First-principles data

compound, symmetry, system, theory, result, observed
Ta2O3Br3, Amm2, -, HSE06, calculated least direct gap 1.93 eV; density 4.64 g/cm³; energy above competing phases 24 meV/atom, -
zircon-type hafnium orthosilicate, -, -, first-order quasi-harmonic phonons in HSE06 (with r²SCAN's k-mesh correction), "volume at 300 K with vibrations by HSE06 10.86 Å³ per atom; share of the positive part of the expansion at 300 K that modes with a negative Grüneisen parameter cancel, by HSE06 14 %", volume 10.73 Å³/atom (diffraction)
SiAsS, P-1, (001) surface, r²SCAN+rVV10, surface energy 0.14 J/m2, -
BeAl4Te7, C2, (101) surface, r2SCAN, ionization energy 5.91 eV, -
LiTi4Ru6SnSb3, "R3m, no. 160", -, "r²SCAN+rVV10, without spin-orbit coupling, over all directions", mean electron mass 0.97 m_e, -
LiHfRhSn, "F-43m, no. 216", -, r²SCAN+rVV10, density 10.38 g/cm³; energy above competing phases -79 meV/atom; cohesive energy 5.18 eV/atom, -
Sr2Ac3N3H4, I4/mmm, -, r2SCAN, shear modulus 37 GPa; Young's modulus 93 GPa, -
R-31, "P21, no. 4", -, rev-vdW-DF2, lattice energy 37.4 kJ/mol, -
LaCu3O4, "Pm-3n, no. 223", -, r2SCAN, density 6.89 g/cm³; energy above competing phases 65 meV/atom; cohesive energy 4.95 eV/atom; states at Fermi level 0.34 per eV per atom, -
Rb7Pb7BO12, R3, temperature: 300, "Boltzmann equation in PET-MAD, on a structure that the potential relaxed and DFT didn't", share of the lattice thermal conductivity that is tunnelling between modes at 300 K by the Boltzmann equation in a learned potential 40.51 %; share of the heat-carrying phonons' scattering that is by four-phonon collisions at 300 K by the Boltzmann equation in a learned potential 14.9 %; free path beyond which half of the heat is carried at 300 K by the Boltzmann equation in a learned potential 18.0 nm; lattice thermal conductivity along a at 300 K by the Boltzmann equation in a learned potential 0.60 W/(m K); lattice thermal conductivity along b at 300 K by the Boltzmann equation in a learned potential 0.60 W/(m K); lattice thermal conductivity along c at 300 K by the Boltzmann equation in a learned potential 0.53 W/(m K), -
Cu4MgNb2Te8, "I-42m, no. 121", -, r²SCAN+rVV10, lattice thermal conductivity along a at 300 K by the Boltzmann equation in r2SCAN 4.40 W/(m K); lattice thermal conductivity along b at 300 K by the Boltzmann equation in r2SCAN 4.40 W/(m K); lattice thermal conductivity along c at 300 K by the Boltzmann equation in r2SCAN 1.08 W/(m K); free path beyond which half of the heat is carried at 300 K by the Boltzmann equation in r2SCAN 67.2 nm; mean lattice thermal conductivity with one isotope of each element at 300 K by the Boltzmann equation in r2SCAN 3.34 W/(m K); share of the heat-carrying phonons' scattering that is by four-phonon collisions at 300 K by the Boltzmann equation in r2SCAN 10.6 %, -
V3NiB5, "Cmcm, no. 63", -, r2SCAN, phonon-limited resistivity at 300 K along the best direction in r2SCAN 19.54 μΩ cm, -